Computed values

## trigonal ordered ZnS₀.₇₅Se₀.₂₅ [No. 156]
hybrid DFT (HSE06) results
theoretical band gap: 2.76 eV

## HgMg3STe3 [P3m1]
MS-B86bl results
electron effective mass: 0.11 electron masses

## triclinic RbHgBiBrCl₅ [No. 1]
DFT (r2SCAN) results
electron effective mass: 1.09 electron masses

## tetragonal Sr₂TeF₂ [No. 139]
PET-MAD-S 1.6 (machine-learned potential) results
lowest optical phonon at the zone centre (negative if imaginary): 92.79 cm⁻¹
mean lattice thermal conductivity at 300 K: 5.520 W/(m K)
lattice thermal conductivity across the c axis at 300 K: 6.475 W/(m K)
lattice thermal conductivity along the c axis at 300 K: 3.609 W/(m K)
mean lattice thermal conductivity at 300 K with a single isotope of each element: 5.612 W/(m K)

## BaAuF5 [P-1]
DFT (PBEsol) results
volume: 19.5 Å³ per atom

## monoclinic NiP₂, (010) in-plane biaxial strain of +3%
DFT (r2SCAN) results
remark: without LO-TO splitting
highest zone-center phonon: 445 cm⁻¹

## triclinic C₂ClNO [No. 2], under 3 GPa
r2SCAN+D3(BJ)-ATM results
volume: 14.3 Å³ per atom

## tetragonal CsRbTe [No. 129], (001) in-plane biaxial strain of -3%
DFT (r2SCAN) results
lowest optical phonon at the zone centre (negative if imaginary): 40.64 cm⁻¹
mean electronic relative permittivity: 3.299
long-wavelength refractive index (mean over directions): 1.816
birefringence (extraordinary less ordinary index): 0.016

## rhombohedral HgSiF₆ [No. 148]
hybrid DFT (HSE06) results
volume: 13.5 Å³ per atom

## SrLaPd6Au4 [Immm]
HISS results
volume: 19.7 Å³ per atom

## Ba2H3Cl [P-3m1]
DFT (r2SCAN) results
electron effective mass: 0.56 electron masses

## rhombohedral ZnIn₂S₄, (0001) in-plane biaxial strain of +0.5%
DD-RSH-CAM results
theoretical band gap: 1.51 eV
experiment: unstrained ZnIn2S4 (R3m): band gap 2.99 eV (single crystal, 91 K, optical absorption)